Computed values

When Na3AlF6 (P21/c) is measured, the highest zone-centre phonon is 608 cm⁻¹ (powder, 295 K, ATR infrared). At the r²SCAN+rVV10 level, Na3AlF6 (trisodium hexafluoroaluminate) (R-3) (remark: without LO-TO splitting) shows a highest zone-center phonon of 599 cm-1.
At the r2SCAN meta-GGA level, PbSiP (P-3m1) shows a root-mean-square Fermi velocity of 8.78 10⁵ m/s and a difference between the highest and the lowest plasma frequency in r2SCAN of 3.68 eV.
At the r²SCAN+D4 level, ordered Zr0.5Ti0.5Te2 (P2/m) shows a volume of 30 Å³/atom.
At the r2SCAN meta-GGA level, antifluorite potassium monoxide shows a hole mass in the heaviest direction of 5.517 mₑ and a holes' distance to the next band at their edge of 0.00 eV.
According to r²SCAN+rVV10, Tl4O (P-3m1) has a volume of 25 Å³/atom.
According to r²SCAN, of the electrons alone, K2Se3 (potassium triselenide) (Cmc2_1) has a refractive index of 2.401 and a birefringence of 0.918.
According to PBEsol, with HSE06's band energies, CsLuO2 (R-3m) (carriers: electrons) has an acoustic phonons' share of the electrons' resistance, to the nearest 5% of 0.0 % and an electrons' density-of-states mass on HSE06's bands of 1.17 mₑ.
At the r2SCAN meta-GGA level, BiSBr (bismuth sulfide bromide) (Pnma) shows an electronic permittivity of 8.11.
At the r²SCAN+rVV10 level, Ge2As (R-3m) shows a density of 5.29 g/cm³, an energy above competing phases of 37 meV/atom, a cohesive energy of 3.73 eV/atom and a states at Fermi level of 0.04 per eV per atom.
According to r²SCAN+rVV10 with independent particles and r²SCAN+rVV10's gap, where absorption reaches 1 per μm, Ag2BaSe2 (P-3m1) has a photon energy at which absorption reaches 1 per μm of 1.18 eV.
According to r2SCAN meta-GGA, AgPb (P-6m2) has a volume of 24 Å³/atom.
At the DD-r²SCANH with spin-orbit coupling level, Li4WO5 (I4) shows an excess of the least direct gap over the band gap by DD-r2SCANH of 0.05 eV.